| Compound | Symmetry | System | measured | Theory | V/N [Å³ per atom] |
|---|---|---|---|---|---|
| Pb₃Sn₂SeTe₄ | No. 107 | +2.4% uniaxial strain along [100] | - | DFT-LDA | 31 |
| YTaAs | I4/mmm | - | - | PET-OMat-S (machine-learned potential) | 21 |
| Mg₂CdZnS₄ | No. 115 | - | - | GGA-PBEsol | 22 |
| Rb₂ZrClI₃Br₂ | No. 8 | - | - | PET-OMat-S (machine-learned potential) | 42 |
| SrLaPt₂Zn₂ | No. 164 | - | - | BLYP | 25 |
| Rb₂SICl₃Br₂ | No. 42 | - | - | MACE-MPA-0+D3(BJ) (machine-learned potential) | 31 |
| NaYOsH₆ | No. 216 | at 12 GPa | - | MACE-MPA-0 (machine-learned potential) | 9 |
| Zr₂TaIn | No. 123 | - | - | MS-PBEl | 21 |
| CaTa₂O₆ | No. 12 | - | CaTa2O6 (Pnma): volume = 12.41 Å³/atom (diffraction) | GGA-PBEsol | 14 |
| K4Cu3Ag | Pmm2 | - | - | PET-OMAD-S (machine-learned potential) | 32 |
| TaNb₂Bi₃ | No. 109 | - | - | mBEEF | 22 |
| CaZn2SnSi | I-4m2 | - | - | SevenNet-0 (machine-learned potential) | 21 |
| La3FeGe | P4mm | - | - | GGA-PBEsol | 26 |
| Y₂HfTi₃Ir₄ | No. 21 | +0.8% uniaxial strain along [100] | - | GGA-PBEsol | 19 |
| SnGeSeTe | No. 99 | at 4.5 GPa | - | HSE | 26 |
| BaPbW2O8 | I-4m2 | - | - | HSE | 18 |
| RbHS | No. 63 | +2% biaxial strain in the (001) plane | - | DFT-LDA | 23 |
| Ru₂PtNi | No. 99 | - | - | GGA-PBEsol | 13 |
| GePb₂Te₃ | No. 164 | - | - | GGA-PBEsol | 31 |
| BeHgSn₂As₄ | No. 121 | - | - | GGA-PBEsol | 25 |
| ScNiF₆ | No. 148 | at 3 GPa | - | PET-OMat-S (machine-learned potential) | 12 |
| LiCuGa₂Se₄ | No. 121 | - | - | r²SCAN | 22 |
| HfSi₃CGe₃ | No. 25 | - | - | MACE-MPA-0 (machine-learned potential) | 20 |
| Cu3AlS4 | I-42m | +1.5% uniaxial strain along [001] | - | HISS | 18 |